Calculated properties

PBEsol run on tetragonal ZnCs3Cl5 (I4/mcm), under uniaxial strain of -3% in the [110] direction finished: energy relative to the unstrained cell = 1.982 meV/atom, uniaxial stress, positive in tension = -0.573 GPa
PBE run on cubic calcium titanium oxide (Pm-3m), pressure: 1.5 GPa (remark: doubtful) finished: hole mass (harmonic mean over directions) = 1.144 m_e
r2SCAN run on triclinic Na2H6SeSO10 (P1) finished: volume = 11 Å³ per atom
LDA run on spinel nickel cobalt sulphide finished: density of states within about 0.4 eV of the Fermi level = 0.497 states/eV per atom
PET-OMat-S (machine-learned potential) run on trigonal Sn2CoAu (P3m1) (remark: without LO-TO splitting) finished: highest zone-center phonon = 212 cm⁻¹
PBEsol run on rhombohedral silver tantalate (AgTaO3) (R-3c) finished: theoretical band gap = 1.8 eV
PBE+D3(BJ) run on trigonal ordered InSe0.75S0.25 (P3m1), under biaxial strain of -2% in the (0001) plane finished: lattice constant a = 3.915 Å, lattice constant c = 16.84 Å, density = 5.410 g/cm³, mean distance to the nearest neighbour = 2.612 Å, shortest distance from Se to its first shell of neighbours = 2.633 Å, longest distance from Se to its first shell of neighbours = 2.636 Å
r2SCAN run on FeMnBr4, two-dimensional (2D) nanosheet, +4% in-plane uniaxial strain perpendicular to the shortest lattice vector, other dimensions fixed finished: electron affinity = 4.7 eV
PBE run on GaAl3P2As2 (Pm), +1% biaxial strain in the (001) plane (remark: without LO-TO splitting) finished: highest zone-center phonon = 416 cm⁻¹
GW (G₀W₀@PBE) run on rock-salt aluminium nitride, +2% [111] uniaxial strain, lateral dimensions fixed finished: theoretical smallest direct gap = 6.611 eV; vs experiment: AlN (F-43m): smallest direct gap = 5.93 eV (film, spectroscopic ellipsometry)
PBEsol run on cubic SnCuRhMn (F-43m), pressure: 15 GPa finished: lattice constant a = 6.005 Å, density = 10.43 g/cm³, mean distance to the nearest neighbour = 2.600 Å, mean distance from the Cu site to its 8 nearest neighbours = 2.600 Å
PBE run on cubic caesium silver antimony bromide (Cs2AgSbBr6) (Fm-3m), cell parameters taken from Cs2AgSbI6 finished: theoretical band gap = 1.2 eV; vs experiment: unstrained Cs2AgSbBr6 (double perovskite, Fm-3m): band gap = 1.64 eV (indirect)
PBEsol run on cubic tricadmium diphosphide (Cd3P2) (Pn-3m) finished: volume = 23 Å³ per atom; vs experiment: volume = 22.25 Å³/atom (diffraction)
PBEsol run on GeTe, sheet finished: mean distance to the nearest neighbour = 2.698 Å, height between the outermost atoms = 3.036 Å, lattice constant a = 4.166 Å, lattice constant b = 4.224 Å, mean distance from the Te site to its 3 nearest neighbours = 2.809 Å
PBEsol run on hexagonal ReMoTe4 (P-6m2) finished: magnetic moment = 0.1 μB per atom
LDA run on orthorhombic Zn3Ni10Si3 (Amm2) finished: density of states within about 0.4 eV of the Fermi level = 0.511 states/eV per atom
PET-MAD-S 1.6 (machine-learned potential) run on tetragonal Al4Sr (I4/mmm), under uniaxial strain of -3% in the [001] direction (remark: without LO-TO splitting) finished: highest zone-center phonon = 379 cm⁻¹
PBEsol run on Pb2CGe (P3m1) finished: volume = 24 Å³ per atom
WC run on monoclinic Ag4NaBr5 (C2/m), under biaxial strain of +2.4% in the (001) plane (remark: doubtful: it relaxed to a cell whose proportions differ from the given one's by over 8%) finished: hole mass (harmonic mean over directions) = 0.661 m_e, energy relative to the unstrained cell = 2.635 meV/atom, mean in-plane stress, positive in tension = 0.780 GPa
EAM (force field) run on TiMoCo4 (P-6m2) finished: shear modulus (Hill average) = 58.85 GPa, Young's modulus (Hill average) = 157.6 GPa, elastic constant C11 = 259.1 GPa, elastic constant C12 = 122.2 GPa, elastic constant C13 = 112.0 GPa, elastic constant C33 = 256.8 GPa
optB88-vdW run on hexagonal Cd2Zr (P63/mmc) (remark: doubtful) finished: density of states within about 0.4 eV of the Fermi level = 1.101 states/eV per atom
r2SCAN+SOC run on LuIn3 (Pm-3m) finished: Poisson's ratio (Hill average) = 0.309, longitudinal speed of sound in a polycrystal = 3.297 km/s, transverse speed of sound in a polycrystal = 1.734 km/s, elastic Debye temperature = 201.1 K; vs experiment: Debye temperature = 151 K (AuCu3 type, single crystal, Bloch-Grüneisen fit to resistivity)
PBE+D3(BJ) run on orthorhombic ordered W0.25Mo0.75S2 (Pmm2), under biaxial strain of +1% in the (010) plane finished: theoretical band gap = 0.8 eV
r2SCAN run on monoclinic Ir3PtGeSi3 (Pm), under uniaxial strain of +2.4% in the [010] direction finished: density of states within about 0.2 eV of the Fermi level = 0.299 states/eV per atom
PBEsol run on orthorhombic ordered Hf0.5Ti0.5Si2 (Amm2), under uniaxial strain of +1.5% in the [100] direction finished: longest distance from Si to its first shell of neighbours = 2.772 Å, mean transverse strain = -0.409 %
PBE+D3(BJ) run on monoclinic antimony(III) selenide (Sb2Se3) (C2/m), pressure: 2 GPa finished: volume = 25 Å³ per atom; vs experiment: Sb2Se3 (Pnma) at ambient pressure: volume = 27.09 Å³/atom (diffraction)
PET-OMAD-S (machine-learned potential) run on Pb3O4 (P42/mbc), +2% uniaxial strain along [100] finished: energy relative to the unstrained cell = 0.399 meV/atom, uniaxial stress, positive in tension = 0.325 GPa
PBE run on fluorite iridium dioxide finished: density of states within about 0.2 eV of the Fermi level = 0.465 states/eV per atom, mean Fermi velocity = 4.600 10⁵ m/s, energy relative to the Pa-3 structure = 325.4 meV/atom
PBE run on trigonal ordered In0.5Ga0.5P (P3m1) (remark: without LO-TO splitting) finished: highest zone-center phonon = 338 cm⁻¹; vs experiment: In0.5Ga0.5P (alloy, F-43m): highest zone-centre phonon = 372 cm⁻¹ (infrared transmission)
PET-OMAD-S (machine-learned potential) run on In5P2As3 (R3m), +0.75% biaxial strain in the (11-20) plane finished: energy relative to the unstrained cell = 1.016 meV/atom, mean in-plane stress, positive in tension = 0.806 GPa
r2SCAN run on skutterudite NiSb3 (remark: doubtful: it includes the strain energy of another functional's geometry) finished: formation energy = -0.1 eV per atom
PBEsol run on tetragonal ordered SrHf0.5Ti0.5O3 (I4/m) finished: lowest optical phonon at the zone centre (negative if imaginary) = -26.42 cm⁻¹, mean electronic relative permittivity = 5.251, long-wavelength refractive index (mean over directions) = 2.292, birefringence (extraordinary less ordinary index) = 0.020